At the PBEsol level, IrCo2Pt(100) (P4/nmm, no. 129) (5.6 Å film) shows a net magnetization of 1.05 μ_B/atom.
At the PBEsol level, aluminum replacing copper in L12 PtCu3 (1 in 24) shows a ΔE_sub of -1.98 eV.
According to HSE06, the (010) surface of M-type GdTaO4 (C2/c) (5.5 Å film) has a valence band maximum below the vacuum level of 8.03 eV.
According to HSE06, CsKV2N4 (I-4m2, no. 119) has a computed bandgap of 1.29 eV.
According to revM11, a neutral missing germanium atom (site 1 of 3) in PbGe4O9 (lead tetragermanate) (C2, no. 5) (28-atom cell) (remark: doubtful) has a computed largest gap near E_F of 4.984 eV and a computed energy gap between occupied and unoccupied states of 4.984 eV.
According to r²SCAN+rVV10, NbWCr2 (P4/mmm, no. 123) has a density of states within about 0.4 eV of the Fermi energy of 0.616 states/eV per atom.
According to HSE06, Co substituting for Hf in 1T-HfS2 (P-3m1) (1 in 9) has a computed largest gap near E_F of 1.696 eV and a computed energy gap between occupied and unoccupied states of 0.000 eV. Experimentally, undoped HfS2 (P-3m1) has a band gap of 1.9 eV.
At the PET-OMat-S (machine-learned potential) level, a neutral missing silicon atom in Ti4SiC2As (P-6m2, no. 187) (32-atom cell, from the pure elements) shows a defect formation energy of 1.97 eV.
At the PBEsol level, Li3CeBi2 (C2/m) shows an average volume per atom of 23.0 A^3/atom. As measured, Li3CeBi2 (P-3m1) has a volume of 23.63 Å³/atom (200 K, diffraction).
At the r2SCAN level, Ti2Pd2Sn(0001) (R-3m, no. 166) (9.5 Å film) shows a density of states within about 0.2 eV of the Fermi energy of 0.538 states/eV per atom, a spin polarization ratio near the Fermi energy of 31.19 % and a largest single-site spin moment (m_max) of 0.840 μB.
At the PET-MAD-S 1.6 (machine-learned potential) level, As substituting for Te (next to 3 Hf) in a sheet of Hf3TiTe8 (1 in 24) shows a ΔE_sub of 0.96 eV.
At the WC level, Ni2Cu(110) (C2/c, no. 15) (10.7 Å film) (remark: doubtful: it includes the strain energy of another functional's geometry) shows a surface energy γ of 2.74 J/m^2.
At the PBEsol level, the (010) surface of In2Al3Sb5 (Imm2) (11.1 Å film) shows a valence band maximum below the vacuum level of 4.74 eV.
According to HSE06, the (11-20) surface of SrAu6Ge (R-3m) (10.3 Å film) has a density of states within about 0.2 eV of the Fermi energy of 0.218 states/eV per atom.
At the PBEsol level, VZn3Pt5 (Imm2, no. 44) shows a density of states within about 0.4 eV of the Fermi energy of 0.658 states/eV per atom.
At the HSE06 level, PtIn5(100) (P21/m, no. 11) (8.3 Å film) (remark: doubtful: it includes the strain energy of another functional's geometry) shows a surface energy γ of 0.58 J/m^2.